Simulation summary

PBEsol run on LuScO3 (R3m, No. 160) finished: lattice constant a = 3.475 Å, lattice constant c = 18.34 Å, density = 6.958 g/cm³, mean distance to the nearest neighbour = 2.070 Å, shortest distance from O to its first shell of neighbours = 2.015 Å, longest distance from O to its first shell of neighbours = 2.299 Å
PBE run on Mg2Ag3Zn (R-3m, No. 166) finished: density of states within about 0.2 eV of the Fermi level = 0.361 states/eV per atom
PBEsol run on W2Ni3Si (P63/mmc, No. 194), -1.5% uniaxial strain along [0001], other dimensions held finished: density of states within about 0.4 eV of the Fermi level = 0.942 states/eV per atom
MACE-MPA-0 (machine-learned potential) run on Na2Hg2CS (P-6m2, No. 187) (remark: doubtful: it relaxed to a cell whose proportions differ from the given one's by over 8%) finished: elastic constant C11 = 55.39 GPa, elastic constant C12 = 68.20 GPa, elastic constant C13 = 25.69 GPa, elastic constant C33 = 22.34 GPa, elastic constant C44 = 14.47 GPa
LDA run on ordered LiGaSe1.5Te0.5 (P3m1, No. 156) (remark: doubtful) finished: density of states within about 0.2 eV of the Fermi level = 0.226 states/eV per atom
PBEsol run on ordered Sn0.5Ge0.5O2 (Cmmm, No. 65) finished: volume = 10.8 Å³ per atom
AM05 run on TiTaCN (P4/mmm) finished: density of states within about 0.2 eV of the Fermi level = 0.365 states/eV per atom, mean Fermi velocity = 7.622 10⁵ m/s
GW (G0W0 from PBE) run on SnO2 (I41/amd, No. 141), on the lattice of TiO2 finished: computed band gap = 5.88 eV [measured: unstrained SnO2 (phase not stated): band gap = 3.6 eV (bulk, approximate)]
PBEsol run on Ge2PBr, 2D sheet finished: computed band gap = 1.12 eV
PET-MAD-S 1.6 (machine-learned potential) run on zinc-blende GaSb (F-43m) finished: bulk modulus = 49 GPa [measured: bulk modulus = 56.35 GPa (cubic, 298 K)]
GFN1-xTB (tight binding) run on Bi3SbSeTe5 (Cm, No. 8) finished: volume = 29.3 Å³ per atom
r²SCAN run on ordered Hf0.5Zr0.5NbO4 (C222, No. 21) finished: volume = 13.6 Å³ per atom
PBE run on RuPdNiSi6 (P3m1, No. 156) finished: density of states within about 0.2 eV of the Fermi level = 0.247 states/eV per atom
EAM (force field) run on Ag4CuAl5 (P-6m2, No. 187) (remark: doubtful: it relaxed to a cell whose proportions differ from the given one's by over 8%) finished: volume = 16.3 Å³ per atom
bond-order (force field) run on ZnTe (F-43m) finished: shear modulus (Hill average) = 20.99 GPa, Young's modulus (Hill average) = 56.23 GPa, elastic constant C11 = 78.29 GPa, elastic constant C12 = 48.35 GPa, elastic constant C44 = 26.34 GPa, Poisson's ratio (Hill average) = 0.339 [measured: shear modulus = 23 GPa (polycrystal, 298 K), Young's modulus = 61 GPa (literature aggregate value), C11 = 72.2 GPa (cubic), C12 = 40.7 GPa (300 K), C44 = 31.2 GPa (300 K), Poisson's ratio = 0.3 (isotropic average of measured elastic constants)]
r²SCAN run on Ag3Cu3AlSn (Pm), +2.4% biaxial strain in the (001) plane finished: lattice constant a = 4.916 Å, lattice constant b = 4.518 Å, lattice constant c = 5.695 Å, density = 8.666 g/cm³, mean distance to the nearest neighbour = 2.672 Å, shortest distance from Ag to its first shell of neighbours = 2.707 Å